DFT results

orthorhombic MgSnN2 (magnesium tin nitride) (Pna2_1); GW (G0W0 from r2SCAN); calculated energy gap: 2.55 eV [observed: MgSnN2 (alloy, Fm-3m): band gap 2.3 eV]
tetragonal NiSb5Ti10 (I422); DFT-r2SCAN; lightness (L*): 72; color coordinate a*: 2; CIELAB b*: 2; C*ab: 3
tetragonal Cr4V5W (P4/mmm); DFT-r2SCAN; g(EF): 0.90 per eV per atom
Li2CdPb (F-43m); DFT-r2SCAN; R at λ = 450 nm: 65 %; R at λ = 550 nm: 51 %; R at λ = 633 nm: 47 %; R at λ = 650 nm: 47 %
orthorhombic BTa4Te8 (Pbam); DFT-HSE06; calculated band gap with SOC: 0.00 eV
Ba3InBi3 (Cmce); DFT-HSE06; calculated Eg^dir: 0.47 eV; calculated band gap with SOC: 0.00 eV
monoclinic Cu3S8Ta2Tl3 (C2); r2SCAN+rVV10 shifted to the HSE06 gap; direct absorption edge (α = 1 μm⁻¹): 3.10 eV; calculated E_onset − Eg: 0.48 eV; direct absorption edge (α = 10 μm⁻¹): 3.29 eV; direct optical absorption coefficient α at λ = 589 nm: 0.00 per μm; limiting efficiency of a 0.5-micrometre-thick solar cell based on the direct absorption spectrum: 3.0 %
monoclinic ordered NpBr0.5Cl2.5 (Pm); r2SCAN+rVV10; enthalpy of formation: -2.43 eV per atom
SrInBi (P3m1); r2SCAN+rVV10; average volume per atom: 34.4 Å³/atom
hexagonal TbBr3 (terbium(III) bromide) (P6_3/mmc); r2SCAN+rVV10; minimum Tb–Br interatomic distance: 2.82 Å
C10H12AgAsF6N4 (C2/c); r2SCAN+rVV10; As 4p orbital occupancy per atom: 0.9; arsenic 4p band centre (filled states only, valence band top at zero): -8.36 eV; N 2p orbital occupancy per atom: 3.9; nitrogen 2p band centre (filled states only, valence band top at zero): -5.37 eV; H 1s orbital occupancy per atom: 0.6; hydrogen 1s band centre (filled states only, valence band top at zero): -6.68 eV
vacancy-ordered double perovskite Br6MoRb2; r2SCAN+U+rVV10 shifted to the HSE06 gap; long-wavelength limit of the optical refractive index n∞: 2.08; high-frequency relative permittivity: 4.32; refractive index at 589 nm: 1.94; direct absorption edge (α = 1 μm⁻¹): 1.67 eV; calculated E_onset − Eg: 0.64 eV; direct absorption edge (α = 10 μm⁻¹): 1.85 eV
triclinic C8H16LiNO (P-1); r2SCAN+rVV10; hole effective mass at 3° from the normal to the bc plane: 2.5 m0; hole mass mh at 11 degrees from [011]: 8.1 m0; hole mass mh at 15 degrees from [01−1]: 46 m0
tetragonal Pd3SrY2 (P4/mmm); DFT-r2SCAN; mean Sr Bader volume: 19.8 Å^3; mean Y Bader volume: 15.4 Å^3; mean Pd Bader volume: 28.8 Å^3
orthorhombic Cu3Ge5Sr2 (Ibam); DFT-r2SCAN; C_abs/V of a small sphere in water (400–700 nm): 16 μm²/μm³; C_abs/V of a small sphere in water (700–1350 nm): 5.9 μm²/μm³
hexagonal Bi2CuTi6 (P-62m); r2SCAN+SOC; Cu orbital moment for magnetization along [210]: 0.004 Bohr magnetons; m_orb(Cu) for M ∥ b: 0.004 Bohr magnetons